Computed values

Formula	Space group	Case	Functional	Remark	Result	experiment
hexagonal KLiTe	P-6m2	in the KLiSe lattice	HSE06+BSE	-	n(589 nm) with excitonic effects 2.410	-
hexagonal AlZnSn	P63mc	-	PET-MAD-S 1.6 (machine-learned potential)	-	formation energy from the elements 0.20 eV/atom	-
triclinic AlIn3N2PAs	P1	-3% strain along [001], no Poisson relaxation	PET-MAD-S 1.6 (machine-learned potential)	-	lowest optical phonon frequency at Γ (imaginary shown as negative) 82.66 cm-1	-
trigonal SrAg2Se2	P-3m1	-	vdW-DF2	-	Debye temperature Θ_D from the average sound velocity 169.4 K	-
Co2NiAl3	P4/mmm	-	PBEsol	-	N(E) within ~0.2 eV of E_F 0.581 states/eV per atom	-
tetragonal AgAuIn4	P4/mmm	-	PBEsol	-	volume 23.4 Å3/atom	-
3R-niobium disulphide	-	+1.5% shear, axes [11-20] and [0001]	HSE06+D3(BJ)	-	N(E) within ~0.2 eV of E_F 0.698 states/eV per atom; Fermi-surface average of v_F 3.002 10⁵ m/s; ΔE vs. the undeformed cell 0.222 meV/atom; shear stress component 0.264 GPa	-
cubic Cu3AsS4	P-43m	-1% strain applied along the [110] axis	LAK	-	N(E) within ~0.2 eV of E_F 0.254 states/eV per atom	-
chalcopyrite silver aluminium telluride	-	(110) in-plane biaxial strain of -1.6%	PBEsol	-	calculated minimum direct energy gap 1.160 eV	unstrained AgAlTe2 (I-42d): band gap = 2.27 eV (300 K, room-temperature measurement quoted from Tell et al.)
YAlWS6	P312	-	HSE06	-	calculated E_gap 0.52 eV	-
β-Ge3N4	P63/m	-	EV93	-	calculated E_gap 2.56 eV	-
orthorhombic NiIr3Co4	C222	-	r2SCAN	-	lowest optical phonon frequency at Γ (imaginary shown as negative) 83.59 cm-1	-
rhombohedral Cd2Ni3Si	R-3m	-	LDA	doubtful: it includes the strain energy of another functional's geometry	formation energy from the elements -0.25 eV/atom	-
trigonal GaIn2BAs4	P3m1	-	PET-OMAD-S (machine-learned potential)	-	lowest optical phonon frequency at Γ (imaginary shown as negative) 30.25 cm-1	-
α-strontium metasilicate	C2/c	(100) in-plane biaxial strain of -1.6%	OFR2	-	calculated minimum direct energy gap 4.809 eV	-
tetragonal Ta4AlSi	I422	-	HSE06	-	elastic stiffness coefficient c33 375.1 GPa; elastic stiffness coefficient c44 173.8 GPa; Poisson's ratio (Voigt–Reuss–Hill average) 0.255; polycrystalline longitudinal sound velocity 5.377 km s⁻¹; transverse elastic wave velocity in the polycrystal 3.082 km s⁻¹; Debye temperature Θ_D from the average sound velocity 400.4 K	-
Ti3Zn6SiGe2	C2/m	-	BEEF-vdW	-	N(E) within ~0.4 eV of E_F 0.410 states/eV per atom; energy of mixing ΔE_mix (reference states: TiZn2Si and TiZn2Ge, both in space group P4/mmm) 2.088 meV/atom	-
trigonal barium zincate (BaZnO2)	P3121	-1% strain applied along the [1-100] axis	rigid-ion Morse (force field)	-	volume 17.0 Å3/atom	unstrained BaZnO2 (P3121): volume = 17.00 Å³/atom (diffraction)
orthorhombic CaMgHf2O6	Imm2	-	HSE06	-	calculated minimum direct energy gap 5.450 eV; hole effective mass (harmonic mean over directions) 1.090 mₑ	-
tetragonal RbLiSe	P4/nmm	in the KLiSe lattice	HSE06	-	calculated E_gap 3.82 eV	-
Sr2PdSe	R-3m	on the lattice of Ba2PdSe	B1WC	-	calculated minimum direct energy gap 1.282 eV	-
trigonal TiMoCN	P-3m1	-	optB88-vdW	-	N(E) within ~0.2 eV of E_F 0.592 states/eV per atom	-
tetragonal Ba2LuO3Br	P4/nmm	-	DD-r2SCANH	-	calculated E_gap 5.98 eV	-
orthorhombic In3Al2P4Sb	Imm2	-	HSE06	-	calculated E_gap 1.18 eV	-